First-principles data

Experiment gives bulk GaS (P63/mmc) a smallest direct gap of 2.8 eV (298 K, approximate one-photon absorption edge). Calculations on an atomically thin sheet of β-GaS (1L nanosheet) with HSE06@PBE yield a computed direct gap E_g,dir of 3.695 eV.
Calculations on hexagonal La2O3(11-20) surface in P-3m1, No. 164 (t_film = 9.8 Å) with HSE06@PBE yield an IP of 5.0 eV.
Calculations on NbP2O7 in Pa-3 with DFT (PBEsol) (remark: doubtful) yield a near-Fermi-level density of states (DOS, window half-width ≈ 0.4 eV) of 0.423 states/eV per atom.
Calculations on a sheet of Pt3Te2Se4 with WC yield an IP of 5.3 eV.
Calculations on AlAg3 in Pm-3m with DFT (PBE) yield a near-Fermi-level density of states (DOS, window half-width ≈ 0.4 eV) of 0.319 states/eV per atom.
Calculations on B4N3P in Cm, No. 8 with r2SCAN meta-GGA yield an electron band mass of 0.36 m_0.
With DFT (PBE), we obtain for the (010) surface of Ga3AlP2As2 in Cm (7.9 Å film) an electron affinity (EA) of 4.2 eV.
With PET-OMat-S (machine-learned potential), we obtain for the neutral V_Zn defect in stannite CuInSe4Zn2 (32-atom simulation cell, with respect to the elemental phases) a formation energy of 2.2 eV.
Calculations on HfP(001) surface in Fm-3m, No. 225 (t_film = 15.7 Å) with DFT-LDA yield a near-Fermi-level density of states (DOS, window half-width ≈ 0.2 eV) of 0.405 states/eV per atom.
In the lab, CrO6ReSr2 (Fm-3m) shows a band gap of 0.21 eV (film, optical absorption and electrical transport). With PW91, we obtain for cubic double perovskite CrO6ReSr2 (remark: doubtful) a computed E_g of 0.0 eV.
With MEAM (force field), we obtain for Pt2Mo-type Ni2V(010) surface (t_film = 8.8 Å) a surface energy γ of 2.5 J/m2.
Calculations on the Cl_Te defect (site 1 of 2) in SSeSn2Te2 in P3m1, No. 156 (substituted fraction x = 1/8) with optB88-vdW yield a near-Fermi-level density of states (DOS, window half-width ≈ 0.4 eV) of 0.347 states/eV per atom.
Calculations on the Ca_Na defect in H3Li2Na in P-3m1, No. 164 (substituted fraction x = 1/9) with PW91 (remark: doubtful: a missing or small moment may come from starting with too little spin, or none) yield a M_tot per cell of 0.000 μ_B and a highest spin moment of any atom of 0.000 μ_B.
Calculations on the (100) surface of PdNiGeSi in Pmn21 (6.9 Å film) with BLYP yield a near-Fermi-level density of states (DOS, window half-width ≈ 0.2 eV) of 0.430 states/eV per atom.
In experiments on Ni0.5Pt0.5 (alloy, Fm-3m), the ordered moment is 0.28 μB (for Ni, magnetic diffuse neutron scattering). With DFT (PBE), we obtain for NiPt in R-3m, No. 166 a near-Fermi-level density of states (DOS, window half-width ≈ 0.2 eV) of 1.471 states/eV per atom, a mean Fermi velocity ⟨v_F⟩ of 3.256 10⁵ m/s, a DOS spin polarization near E_F of -66.07 % and a highest spin moment of any atom of 0.778 μ_B.
With r2SCANh, we obtain for the As_S defect in Mg3SSeTe in Imm2, No. 44 (substituted fraction x = 1/5) a computed max. energy gap near E_F of 1.701 eV, a computed highest occupied to lowest unoccupied eigenvalue gap of 1.260 eV, a M_tot per cell of 1 μ_B and a highest spin moment of any atom of 0.346 μ_B.
With PET-OMAD-S (machine-learned potential), we obtain for the neutral Ru_B defect (6-fold site) in B3Ru2 in P6_3/mmc, No. 194 (40-atom host supercell, B-rich regime) a formation energy of 7.3 eV.
With DFT (PBEsol), we obtain for the (100) surface of Ga4AlPAs4 in Imm2 (8.0 Å film) an IP of 5.1 eV.
With DFT (PBE), we obtain for Pb substituting for Al in Hf2CuAl3 in R-3m (1 in 12) a near-Fermi-level density of states (DOS, window half-width ≈ 0.4 eV) of 0.635 states/eV per atom.
With PBE+D3(BJ), we obtain for an atomically thin sheet of 4H-S2Sn (2 ML) a cleavage energy E_cl of 0.3 J/m2.
Calculations on the neutral V_O defect (next to 1 Ge) in GeO8SiSn2 in C2, No. 5 (24-atom simulation cell) with LAK yield a computed max. energy gap near E_F of 2.058 eV and a computed highest occupied to lowest unoccupied eigenvalue gap of 2.058 eV.
Calculations on an atomically thin sheet of MoNb2S10W2 in Cm, No. 8 (2 ML) with rVV10 yield a computed E_g of 0.0 eV.
Calculations on the S_N defect (next to 3 Ru and 3 Ti) in N3RuTiZr in P3m1, No. 156 (8.33% S-doped) with DFT (PBE) yield a near-Fermi-level density of states (DOS, window half-width ≈ 0.4 eV) of 0.329 states/eV per atom.
With DFT (PBEsol), we obtain for the (110) surface of TaVC2 in P4/mmm (8.6 Å film) a computed E_g of 0.0 eV.